Calculated properties

At the DFT (LDA) level, a sheet of CrSBr (space group Pmmn) (2 layers) shows an IP of 5.80 eV.
At the DFT-PBEsol level, orthorhombic BaSrTi2O6 (space group Imm2) shows a V/N of 12.3 Å³/atom.
According to DFT (LDA), Na2TaNbO6 (space group R3) has a calculated energy gap of 2.79 eV.
According to SevenNet-l3i5 (machine-learned potential), O substituting for N in TiN (space group P63/mmc) (1 in 18) has a substitutional energy of -1.53 eV.
At the r2SCAN+D4 level, a two-dimensional crystal of orthorhombic As (space group Cmce) (5-layer) shows a calculated smallest direct gap of 0.243 eV. Experiment gives bulk As (Cmce) a band gap of 0.29 eV (quoted from a scanning tunnelling study).
According to DFT-PBEsol, a Sn_P center (site 2 of 5) in monoclinic Ga4Al4P5As3 (space group Cm) (1/10 substitution) (remark: doubtful: the moment doesn't fit the electron count, so bands are partly filled on this k-mesh) has a total magnetization of the cell of 0.555 μ_B and a maximum site-projected spin moment of 0.064 μ_B.
At the GFN1-xTB (tight binding) level, trigonal Ge5Si3 (space group P3m1) shows a calculated widest gap in the density of states around E_F of 0.218 eV and a calculated energy of the lowest unoccupied state relative to the highest occupied state of 0.218 eV.
At the DFT (r2SCAN) level, the (11-20) surface of MoN (space group P63/mmc) (4.3 Å film) shows a workfunction of 4.03 eV. As measured, MoN (phase not stated) has a work function of 5.33 eV (capacitor top electrode material).
At the SevenNet-l3i5 (machine-learned potential) level, TiCrC2 (space group R-3m) shows a VRH shear modulus G of 124.5 GPa, a polycrystalline Young's modulus (Hill) of 320.4 GPa, a C11 of 407.5 GPa, a C12 of 171.7 GPa, a C13 of 179.1 GPa and a C33 of 385.3 GPa.
According to HSE06@PBE, trigonal ZnSiN2(11-20) (space group P3m1) (thickness t = 4.6 Å) has a conduction band minimum below the vacuum level of 4.08 eV.
At the DFT-PBEsol level, monoclinic AgAu4In5 (space group Pm) (remark: doubtful: the cell and its end members may not have kept one structure) shows an enthalpy of mixing ΔH_mix from the Pm end members AgIn and AuIn of -21.44 meV/atom.
At the DFT-PBE level, rhombohedral TaTiB2(10-10) (space group R-3m) (thickness t = 5.6 Å) shows a workfunction of 4.04 eV.
At the PET-OMat-S (machine-learned potential) level, Mn2FeCoNi12 (space group I4/mmm) shows a VRH shear modulus G of 91.93 GPa, a polycrystalline Young's modulus (Hill) of 234.3 GPa, a highest phonon frequency at q = 0 for the cell used in the calculation of 284.6 cm-1 and an enthalpy of mixing ΔH_mix from the P4/mmm end members MnCoNi6 and MnFeNi6 of 0.666 meV/atom.
According to DFT-PBEsol, a Ga_Pb center (site 2 of 3) in tetragonal Pb3ZrTi2O9 (space group P4mm) (1/6 substitution) (remark: doubtful) has a total magnetization of the cell of 0.375 μ_B and a maximum site-projected spin moment of 0.070 μ_B.
According to AM05, Ni2Pt4Ge3 (space group Amm2) has an electronic density of states near the Fermi level (within about 0.4 eV) of 0.335 states/eV per atom.
According to DFT (LDA), CsCl-type RuSi (space group Pm-3m) (remark: doubtful: it includes the strain energy of another functional's geometry) has an E_form of -0.67 eV/atom. Measurements on RuSi (phase not stated) find a formation enthalpy of -15.9 kcal/mol (298 K).